Calculated properties

Crystal	Symmetry	experimental value	Functional	Result
rock-salt TaC	Fm-3m	a = 4.455 Å	revPBE	unit cell dimension a 4.490 Å
B2 ScAg	Pm-3m	volume 19.86 Å³/atom (diffraction)	r2SCANh	volume 19.9 Å^3/atom
yttrium gallium garnet (Y3Ga5O12)	-	a = 12.273 Å (diffraction)	DFT-LDA	unit cell dimension a 12.136 Å
rock-salt MgS	Fm-3m	-	vdW-DF3-opt2	calculated band gap E_g 2.73 eV
ThRh3	Pm-3m	-	LAK	net magnetization 0.00 Bohr magnetons per atom
KSi2P3	C2/c	-	revPBE+D3	ΔE_f -0.37 eV/atom
Bi2I4O13	P2_12_12_1	-	vdW-DF2	ΔE_f -0.69 eV/atom
D022 TaPd3	-	-	PBE+D3	net magnetization 0.00 Bohr magnetons per atom